* In2Sb2S3Te3 (P2/m), +1.2% shear strain between [100] and [010]: TM DOS near EF (about ±0.2 eV) 0.222 states/eV per atom
* Mn3B4 (Immm), +2% biaxial strain in the (010) plane: GGA-PBEsol volume 8 Å³/atom; vs measured: unstrained Mn3B4 (Immm): volume 8.24 Å³/atom (diffraction)
* PuAsTe (P4/nmm): LDA computed VBM–CBM gap 0.0 eV
* Lu2TaNbO8 (P2): SevenNet-0 (machine-learned potential) (remark: doubtful: it relaxed to a cell whose proportions differ from the given one's by over 8%) lowest optical phonon frequency at Γ (imaginary shown as negative) 83.84 cm-1
* CuIn3Sb2Te2 (P-4m2): PET-OMAD-S (machine-learned potential) shear modulus (VRH average) 19.30 GPa, isotropic Young's modulus in the Voigt–Reuss–Hill (VRH) scheme 50.65 GPa, elastic stiffness constant C11 75.50 GPa, elastic stiffness constant C12 22.21 GPa, elastic stiffness constant C13 37.35 GPa, elastic stiffness constant C33 59.73 GPa
* cadmium orthostannate (Pbam): r²SCAN volume 13 Å³/atom; vs measured: volume 12.51 Å³/atom (diffraction)
* La2FeRhO6 (R-3): PBEsol+SOC maximum local spin moment 3.739 μ_B, magnitude of the largest atomic orbital magnetic moment 0.039 μ_B
* LiBi4Sb3O14 (C2/c): GGA-PBEsol elastic-constant Debye temperature TD 399.8 K